defect chalcopyrite HgIn$_2$Te$_4$ (I-4) was studied in hybrid DFT (HSE06), where its heat of formation equals -0.42 eV/atom.
Within DFT-PBEsol, Tm2S3 (Ia-3) is found to have a heat of formation of -2.12 eV/atom.
Within r2SCAN+D3, pyrite-type osmium ditelluride is found to have a heat of formation of -0.17 eV/atom.
Within vdW-DF2, Tl$_2$Cu$_2$SnS$_4$ (Ibam) (remark: it relaxed far from the starting structure) is found to have a heat of formation of -0.43 eV/atom.
coloradoite (mercury telluride) was studied in r2SCAN0, where its heat of formation equals -0.31 eV/atom. Experiment gives it a formation enthalpy of -33.89 kJ/mol.
Nd$_4$InSbS$_9$ (P4$_3$2$_1$2) was studied in revPBE, where its heat of formation equals -1.47 eV/atom.
1T-VSe2 (P-3m1) was studied in DFT (r2SCAN), where its heat of formation equals -0.84 eV/atom.
Within r2SCAN+rVV10, Mg4Nb2O9 (P-3c1) is found to have a heat of formation of -3.05 eV/atom. Experimentally, it has a formation enthalpy of -4424 kJ/mol (powder, DSC heat of reaction of MgO with Nb2O5).
cerussite (lead carbonate) (Pnma) was studied in DFT (r2SCAN), where its heat of formation equals -1.49 eV/atom. In the lab, it shows a formation enthalpy of -166.7 kcal/mol (crystalline).
Within revPBE+D3, hexagonal yttrium disilicide is found to have a heat of formation of -0.67 eV/atom.
Within MACE-MPA-0 (a learned potential that was trained on PBE), at its own relaxed structure and not DFT's, Au$_2$HfAl (Fm-3m) is found to have a heat of formation of -0.50 eV/atom.
tellurium tetrachloride (TeCl$_4$) (C2/c) was studied in PBE+D3, where its heat of formation equals -0.74 eV/atom. Experiment gives it a formation enthalpy of -326.4 kJ/mol (298 K).